{"formula": "zinc-blende BP", "sg": "F-43m", "case": "+1% uniaxial strain along [110]", "xc": "BLYP", "mean atomic volume [Å³ per atom]": 12, "experimental value": "unstrained BP (F-43m): volume 11.68 Å³/atom (diffraction)"}
{"formula": "Hg₂ZnSeTe₂", "sg": "#119", "xc": "DFT-HSE06", "mean atomic volume [Å³ per atom]": 31}
{"formula": "Ag2PdPt5", "sg": "Amm2", "xc": "AM05", "mean atomic volume [Å³ per atom]": 15}
{"formula": "CsRbAuF6", "sg": "Cm", "case": "+2% biaxial strain in the (010) plane", "xc": "DFT-HSE06", "mean atomic volume [Å³ per atom]": 20}
{"formula": "MgSnBr₆", "sg": "#148", "case": "-1.5% (0001) biaxial strain", "xc": "DFT (LDA)", "mean atomic volume [Å³ per atom]": 26}
{"formula": "TiZrGe", "sg": "P4/nmm", "xc": "MS0", "mean atomic volume [Å³ per atom]": 18}
{"formula": "HfNH", "sg": "#216", "xc": "DFT (LDA)", "mean atomic volume [Å³ per atom]": 10}
{"formula": "ordered MoS₀.₂₅Te₁.₇₅", "sg": "#156", "xc": "rVV10", "mean atomic volume [Å³ per atom]": 25}
{"formula": "Ca2SnO4", "sg": "Pbam", "case": "at 9 GPa", "xc": "vdW-DF3-opt1", "mean atomic volume [Å³ per atom]": 12, "experimental value": "Ca2SnO4 (Pbam) at ambient pressure: volume 13.02 Å³/atom (diffraction)"}
{"formula": "B19 MoIr", "case": "-2% uniaxial strain parallel to [001]", "xc": "r2SCAN+SOC", "mean atomic volume [Å³ per atom]": 15, "experimental value": "unstrained MoIr (Pmma): volume 14.64 Å³/atom (diffraction)"}
{"formula": "InGa₄P₃Sb₂", "sg": "#160", "case": "+3% (0001) biaxial strain", "xc": "DFT-PBEsol", "mean atomic volume [Å³ per atom]": 26}
{"formula": "Sr2AuN", "sg": "R-3m", "xc": "DFT-PBEsol", "mean atomic volume [Å³ per atom]": 23, "experimental value": "Sr2AuN (Cmcm): volume 23.61 Å³/atom (diffraction)"}
{"formula": "CuPb2As3", "sg": "Cc", "xc": "DFT-PBEsol", "mean atomic volume [Å³ per atom]": 27}
{"formula": "MoTi₂SiC₄", "sg": "#156", "xc": "DFT-PBEsol", "mean atomic volume [Å³ per atom]": 12}
{"formula": "Cr₅Al", "sg": "#123", "xc": "DFT-r2SCAN", "remark": "doubtful", "mean atomic volume [Å³ per atom]": 13}
{"formula": "FeCoAl₂", "sg": "#225", "case": "at 15 GPa", "xc": "DFT-r2SCAN", "mean atomic volume [Å³ per atom]": 11}